Computed values

r²SCAN run on CaCuSb (P63/mmc) finished: V/N = 23.4 Å³/atom; vs experiment: volume 23.29 Å³/atom (diffraction)
r2SCAN+D3(BJ) run on GaAl₅S₆ (Cm, monoclinic) finished: V/N = 21.9 Å³/atom
PBEsol run on Pt₂Fe (I4₁/amd, tetragonal) finished: V/N = 14.0 Å³/atom
r²SCAN run on KHO (P2₁/c, monoclinic) finished: V/N = 13.6 Å³/atom; vs experiment: volume 14.04 Å³/atom (diffraction)
PBEsol run on IrCs₂FCl₅ (I4mm, tetragonal) finished: V/N = 28.3 Å³/atom
SOGGA run on AgInTe2 (I-42d) finished: V/N = 32.6 Å³/atom; vs experiment: volume 33.02 Å³/atom (diffraction)
r²SCAN run on Ba2Ga2Al2Se5S3 (P1) finished: V/N = 28.0 Å³/atom
PET-MAD-S 1.6 (machine-learned potential) run on Y8P4TeSe3 (Imm2) finished: V/N = 24.5 Å³/atom
r2SCAN+D3(BJ)-ATM run on Ba₂OHI (C2/m, monoclinic) finished: V/N = 28.4 Å³/atom
PBEsol run on NbRhO₄ (I4₁md, tetragonal) finished: V/N = 11.1 Å³/atom
PBEsol run on VZn2CdGa3 (C2/m) finished: V/N = 16.4 Å³/atom
MACE-MPA-0 (machine-learned potential) run on Au2SeSO8 (P-4) finished: V/N = 15.6 Å³/atom
r²SCAN run on In₄PtPd₃ (Im3̄m, cubic) finished: V/N = 17.5 Å³/atom
GFN1-xTB (tight binding) run on 3R-WSe₂ (remark: doubtful: it relaxed to a cell whose proportions differ from the given one's by over 8%) finished: V/N = 18.7 Å³/atom; vs experiment: WSe2 (P63/mmc): volume 20.15 Å³/atom (diffraction)
LDA run on TlAg₂AsS₄ (I222, orthorhombic) finished: V/N = 21.5 Å³/atom
PBEsol run on Co₂Mn₃Ge₃ (P6₃/mcm, hexagonal) finished: V/N = 12.4 Å³/atom
SevenNet-0 (machine-learned potential) run on UReB4 (Cmmm) finished: V/N = 10.3 Å³/atom
PET-OMat-S (machine-learned potential) run on Li5ReN4 (Pmmn) finished: V/N = 11.0 Å³/atom
PBEsol run on Ni₅PdFe₄ (Pmmm, orthorhombic) finished: V/N = 11.2 Å³/atom
r2SCAN+SOC run on RhYMg (Pnma, orthorhombic) finished: V/N = 20.6 Å³/atom
PET-OMAD-S (machine-learned potential) run on ordered Cd₀.₇₅Hg₀.₂₅S (Pmn2₁, orthorhombic) finished: V/N = 24.9 Å³/atom
PET-MAD-S 1.6 (machine-learned potential) run on PtTe (P63/mmc) finished: V/N = 21.9 Å³/atom; vs experiment: volume 19.93 Å³/atom (diffraction)
HSE06 run on Rb₂TeBr₆ (I4/m, tetragonal) finished: V/N = 37.1 Å³/atom
MACE-MPA-0 (machine-learned potential) run on Sc₃NO₃ (P2₁/m, monoclinic) finished: V/N = 11.7 Å³/atom
PET-MAD-S 1.6 (machine-learned potential) run on IrRhZn4Si2 (P-6m2) finished: V/N = 14.5 Å³/atom
vdW-DF-C09 run on BaSbO₃ (R3̄, rhombohedral) finished: V/N = 15.4 Å³/atom
r²SCAN run on Ag₃Zr₂ (I4/mmm, tetragonal) finished: V/N = 19.7 Å³/atom
PBEsol run on PtNiFe₆ (P4/mmm, tetragonal) finished: V/N = 11.8 Å³/atom
r²SCAN run on Hg₈N₄I₃Cl (P3̄m1, trigonal) finished: V/N = 28.0 Å³/atom
PBEsol run on KLiTe (P4/nmm) finished: V/N = 29.1 Å³/atom; vs experiment: volume 30.12 Å³/atom (diffraction)
PBEsol run on LaSrSi₃ (Cmcm, orthorhombic) finished: V/N = 23.0 Å³/atom
PET-OMat-S (machine-learned potential) run on In₃MgCa₂Sr₂ (R3m, rhombohedral) finished: V/N = 31.8 Å³/atom